Compound & Space group & System & Functional & Remark & Result & lab value \\
\hline
monoclinic ruthenium tetraoxide & C2/c, monoclinic & at 8 GPa & vdW-DF-C09 & - & electron effective mass 1.53 electron masses & - \\
CdMg2ZnO4 & Amm2 & +2.4% biaxial strain in the (001) plane & HSE06@PBE & - & calculated smallest direct gap 3.018 eV & - \\
rhombohedral InScO$_{3}$ & R$\bar{3}$, rhombohedral & - & MACE-MPA-0 (machine-learned potential) & - & elastic constant C44 70.23 GPa; Poisson's ratio (Hill average) 0.310; longitudinal speed of sound in a polycrystal 6.843 km/s; transverse speed of sound in a polycrystal 3.591 km/s; elastic Debye temperature 513.4 K & - \\
monoclinic AsP$_{4}$TaO$_{10}$ & Pc, monoclinic & - & MACE-MPA-0 (machine-learned potential) & - & shear modulus (Hill average) 17.84 GPa; Young's modulus (Hill average) 46.76 GPa & - \\
trigonal InGaAsSb & P3m1, trigonal & -1% biaxial strain in the (0001) plane & PBE & - & strain normal to the (0001) plane 0.465 % & - \\
tetragonal Mg$_{2}$SSe & P4/mmm, tetragonal & - & MACE-MPA-0 (machine-learned potential) & - & lowest optical phonon at the zone centre (negative if imaginary) 88.53 cm⁻¹ & - \\
LuYO3 & P3m1 & - & r2SCAN & - & volume 12.9 Å³ per atom & - \\
monoclinic Ti$_{2}$HfO$_{5}$ & Cm, monoclinic & +2.4% biaxial strain in the (001) plane & GFN1-xTB (tight binding) & - & density of states within about 0.4 eV of the Fermi level 0.963 states/eV per atom; energy relative to the unstrained cell 8.357 meV/atom; mean in-plane stress, positive in tension 4.152 GPa & - \\
rhombohedral CdInAlO$_{4}$ & R3m, rhombohedral & on the lattice of MgInAlO4 & SevenNet-0 (machine-learned potential) & - & lowest optical phonon at the zone centre (negative if imaginary) 52.60 cm⁻¹ & - \\
monoclinic Sc$_{4}$InN$_{5}$ & C2/m, monoclinic & - & PBE & - & volume 11.8 Å³ per atom & - \\
hexagonal tungsten(IV) sulfide & P6$_{3}$/mmc, hexagonal & +0.8% biaxial strain in the (0001) plane & PBE+D3(BJ) & - & energy relative to the unstrained cell 1.983 meV/atom; mean in-plane stress, positive in tension 2.375 GPa & - \\
MnCdCl4 & - & sheet, on the lattice of MgCdCl4 & LDA+U & - & magnetic moment 0.83 μB per atom & - \\
HfSeTe & - & two-dimensional structure & PBE & - & lattice constant a 3.871 Å; mean distance to the nearest neighbour 2.756 Å; height between the outermost atoms 3.341 Å & - \\
orthorhombic BiCrNi$_{2}$O$_{6}$ & Ama2, orthorhombic & - & PBE+U & - & magnetic moment 0.00 μB per atom & - \\
tetragonal Ba$_{2}$ZrPbO$_{6}$ & P4/mmm, tetragonal & - & PBE & doubtful: it includes the strain energy of another functional's geometry & formation energy -2.49 eV per atom & - \\
orthorhombic SrCrIn$_{4}$ & Cmcm, orthorhombic & - & PBE & - & volume 26.4 Å³ per atom & - \\
zinc-blende copper monobromide & - & - & PBE & - & volume 23.7 Å³ per atom & volume = 23.03 Å³/atom (diffraction) \\
monoclinic La$_{2}$Mn$_{2}$GeO$_{9}$ & C2/m, monoclinic & - & r2SCAN & - & largest spin moment on one atom 2.910 μB & - \\
antiperovskite La$_{3}$InC & - & - & AM05 & - & density of states within about 0.2 eV of the Fermi level 0.755 states/eV per atom & - \\
orthorhombic Zn$_{3}$STe$_{2}$ & C222, orthorhombic & +1.2% biaxial strain in the (001) plane & PBE & - & volume 27.0 Å³ per atom & - \\
MgZn2O3 & P-3m1 & at 12 GPa & PBE & - & lowest optical phonon at the zone centre (negative if imaginary) 132.6 cm⁻¹; mean electronic relative permittivity 4.326 & - \\
trigonal Ga$_{2}$Al$_{4}$PAs$_{5}$ & P3m1, trigonal & - & PBEsol+D3(BJ) & - & formation energy -0.34 eV per atom & - \\
orthorhombic Cd$_{2}$SeS & Pmn2$_{1}$, orthorhombic & +0.5% biaxial strain in the (001) plane & r2SCAN & - & volume 27.2 Å³ per atom & - \\
In2Te3 & R-3m & - & LDA & - & density of states within about 0.2 eV of the Fermi level 0.307 states/eV per atom & - \\
TaSi & Cmmm & - & WC & - & density of states within about 0.2 eV of the Fermi level 0.414 states/eV per atom; mean Fermi velocity 8.283 10⁵ m/s & - \\
orthorhombic NaLuTi$_{2}$O$_{6}$ & Amm2, orthorhombic & at 5 GPa & PBE & - & lattice constant a 7.660 Å; lattice constant b 5.385 Å; lattice constant c 5.526 Å; density 5.678 g/cm³; mean distance to the nearest neighbour 1.963 Å; shortest distance from Na to its first shell of neighbours 2.489 Å & - \\
4H-carborundum & - & started as P63mc (form 2) & WC & - & energy relative to the P3m1 structure 0.00 meV/atom & - \\
Sr2RuNbO6 & C2/m & -0.8% biaxial strain in the (001) plane & MACE-MPA-0 (machine-learned potential) & - & energy relative to the unstrained cell 1.075 meV/atom; mean in-plane stress, positive in tension -1.647 GPa & - \\
hexagonal magnesium monosulfide & P6$_{3}$mc, hexagonal & +2.4% biaxial strain in the (0001) plane & PBE+D3 & - & energy relative to the unstrained cell 7.862 meV/atom; mean in-plane stress, positive in tension 2.195 GPa & - \\
hexagonal Hf$_{7}$Nb$_{2}$ & P$\bar{6}$m2, hexagonal & - & optB86b-vdW & - & density of states within about 0.2 eV of the Fermi level 1.016 states/eV per atom & - \\
NbP & P63/mmc & - & MACE-MPA-0 (machine-learned potential) & - & volume 15.6 Å³ per atom & - \\
orthorhombic Ag$_{3}$Ga$_{3}$Sn$_{2}$ & Pmm2, orthorhombic & at 2 GPa & PBE & - & longest distance from Sn to its first shell of neighbours 3.476 Å; change in volume -3.385 % & - \\